DFT results

Calculations on trigonal TiSi2C3 [P3m1] (-0.5% isotropic strain within the (10-10) plane) with DFT-PBEsol yield an atomic volume of 11.1 Å³ per atom. With vdW-DF3-opt2, we obtain for Ba2SrIn [P4mm] an atomic volume of 46.0 Å³ per atom. Calculations on tetragonal HfZrMoRh [P4mm] (at 3 gigapascals) with DFT-HSE06 yield an atomic volume of 17.5 Å³ per atom. Calculations on orthorhombic NbWMoC3 [Amm2] with PET-MAD-S 1.6 (machine-learned potential) yield an atomic volume of 10.9 Å³ per atom. With GFN1-xTB (tight binding), we obtain for cubic Ag7Si [Fm-3m] an atomic volume of 18.3 Å³ per atom. Experimentally, In2S3 (R-3c) has a volume of 21.83 Å³/atom (diffraction). With DFT-PBEsol, we obtain for trigonal In2S3 an atomic volume of 23.0 Å³ per atom. With optPBE-vdW, we obtain for MoRu2IrAl2 [I4mm] an atomic volume of 14.1 Å³ per atom. With DFT-PBEsol, we obtain for MgCd2Zn3Te6 [P3m1] an atomic volume of 30.8 Å³ per atom. Calculations on ScAlN2 [P4/mmm] (at 4.5 GPa) with DFT-PBEsol yield an atomic volume of 9.8 Å³ per atom. Measurements on unstrained SrAl4O7 (C2/c) find a volume of 13.03 Å³/atom (diffraction). With DFT-PBEsol, we obtain for monoclinic SrAl4O7 [C2/c] (-1% isotropic strain within the (001) plane) an atomic volume of 12.9 Å³ per atom. Calculations on TaTiSi2 [Amm2] with DFT-PBEsol yield an atomic volume of 14.7 Å³ per atom. With PET-OMat-S (machine-learned potential), we obtain for Lu2ZnC [P63/mmc] an atomic volume of 19.7 Å³ per atom. Calculations on orthorhombic NbW2MoSi8 [Cmmm] with MS0 yield an atomic volume of 13.7 Å³ per atom. Calculations on MgSc3Cu2 [P4/mmm] with DFT-r2SCAN yield an atomic volume of 19.2 Å³ per atom. Calculations on monoclinic Sr2PdSn3 [Cm] with rev-vdW-DF2 yield an atomic volume of 28.7 Å³ per atom. With DFT-r2SCAN, we obtain for L12 CrPd3 [Pm-3m] (-1% uniaxial strain along [001]) an atomic volume of 14.7 Å³ per atom. Calculations on tetragonal ZrIr5P [P4/mmm] with vdW-DF3-opt2 yield an atomic volume of 15.1 Å³ per atom. With DFT-HSE06, we obtain for monoclinic CoIrPt4 [C2/m] (remark: doubtful) an atomic volume of 14.7 Å³ per atom. With PET-OMat-S (machine-learned potential), we obtain for cubic Nb7Ge [Pm-3] an atomic volume of 18.1 Å³ per atom. Calculations on orthorhombic ordered Mg0.75Zn0.25O [Cmmm] (at 8 gigapascals) with MS-B86bl yield an atomic volume of 9.3 Å³ per atom. Calculations on orthorhombic Cu2CdSnS2Te2 [Fmm2] (at 2 gigapascals) with PET-OMat-S (machine-learned potential) yield an atomic volume of 25.2 Å³ per atom. With DFT-HSE06, we obtain for tetragonal YCuOSe [P4/nmm] (at 5 gigapascals) an atomic volume of 15.6 Å³ per atom. With AM05, we obtain for tetragonal Sc2RuMg [P4/mmm] (at 1.5 gigapascals) an atomic volume of 19.3 Å³ per atom. With HSE12, we obtain for C11b Cr2Al [I4/mmm] an atomic volume of 12.1 Å³ per atom.